Calculated properties

crystal	symmetry	case	experiment	method	remark	result
Pd2GeSi	Pmc21	-	-	PBE	-	cell volume per atom 15.8 Å3/atom
rock-salt ZrN	Fm-3m	-	C44 138 GPa (rock salt), Poisson's ratio 0.25, Debye temperature 515 K (calorimetric, heat capacity)	PBE	-	c44 119.3 GPa; νH 0.249; polycrystalline longitudinal sound velocity 7.922 km s⁻¹; polycrystalline transverse sound velocity 4.579 km s⁻¹; ΘD (elastic) 660.2 K
cubic perovskite lithium tantalate	-	-	LiTaO3 (R3c): smallest direct gap 4.9 eV (298 K)	GW (G0W0@LDA)	-	calculated direct band gap 4.834 eV
Mg₂ScGa₃O₈	Cm, no. 8	-	-	MACE-MPA-0+D3(BJ) (machine-learned potential)	-	formation energy per atom -2.58 eV per atom
SnSb₂Te₄	-	2D slab, +1.5% uniaxial strain in its plane, at right angles to a shortest lattice vector	-	PBE0@PBE	-	calculated direct band gap 1.413 eV
ordered InSe₀.₅S₀.₅	Cm, no. 8	-	-	PBE+D3(BJ)	-	total-energy difference E − E(ordered P21/m) 0.004 meV atom⁻¹
Ru₃Ir	Pmm2, no. 25	-0.75% biaxial strain in the (010) plane	-	WC	-	electronic DOS in a window of about ±0.2 eV centered on the Fermi energy 0.814 states/eV per atom; mean magnitude of the group velocity on the Fermi surface 5.812 10⁵ m/s
InScO3	P63/mmc	on the lattice of InGaO3	-	LDA	-	calculated energy band gap 3.09 eV
fluorite-type platinum dialuminide	-	-	volume 17.20 Å³/atom (diffraction)	AM05	-	cell volume per atom 17.1 Å3/atom
HfSn₃O₈	P-4m2, no. 115	-	-	PBE0@PBE	-	calculated direct band gap 3.697 eV
TaWCrC	P-3m1, no. 164	-	-	r2SCAN	-	electronic DOS in a window of about ±0.2 eV centered on the Fermi energy 0.722 states/eV per atom
β-Cu2HgI4	I-42m	-	Cu2HgI4 (I-42m): band gap 1.96 eV (film, optical measurement)	PBEsol0	-	calculated energy band gap 2.12 eV
TiHf₃Se₂Te₆	P3m1, no. 156	-	-	rev-vdW-DF2	-	cell volume per atom 28.2 Å3/atom
HgSiO₃	C2/m, no. 12	-	-	PBEsol	-	formation energy per atom -1.68 eV per atom
Bi₃Sb	R3m, no. 160	-	-	PBEsol+D3(BJ)	-	lowest zone-centre optic mode frequency (negative when imaginary) 58.76 1/cm
ordered CoGe₀.₅Si₀.₅	P2₁, no. 4	+2.4% uniaxial strain along [001]	-	r2SCAN	-	cell volume per atom 11.4 Å3/atom
NiAl₂B₆	R-3m, no. 166	-	-	PBE	-	lowest zone-centre optic mode frequency (negative when imaginary) -98.34 1/cm
BiSb₅Te₆	P3m1, no. 156	-	-	PET-OMAD-S+D3(BJ) (machine-learned potential)	-	K0 50 GPa
Hf3ZrN4	C2/m	+2% uniaxial strain along [001]	-	PBEsol	-	longest Hf–X distance (X = first-shell neighbor) 2.263 Å; avg. transverse strain εT -0.558 %
W4S3Se5	Cm	-0.75% biaxial strain in the (100) plane	-	LDA	doubtful	electron effective mass 0.46 mₑ
ordered AlP₀.₅As₀.₅	P-4m2, no. 115	-	-	HSE06	-	calculated energy band gap 1.96 eV
RbO₃Cl	R3m, no. 160	-	a = 6.089, c = 8.174 Å, density 3.19 g/cm³ (hexagonal)	r2SCAN	-	unit cell dimension a 6.078 Å; theoretical density 3.239 g/cm³; average nearest-neighbor distance 1.808 Å
MoSTe	R3m, no. 160	+1.2% biaxial strain in the (0001) plane	-	PBE+D3(BJ)	-	unit cell dimension a 3.367 Å; cell parameter along the c axis 18.98 Å; theoretical density 6.830 g/cm³; average nearest-neighbor distance 2.525 Å; shortest S nearest-neighbour distance 2.429 Å; longest S–X distance (X = first-shell neighbor) 2.429 Å
Mn2P	P-62m	-	-	PBE	-	formation energy per atom -0.54 eV per atom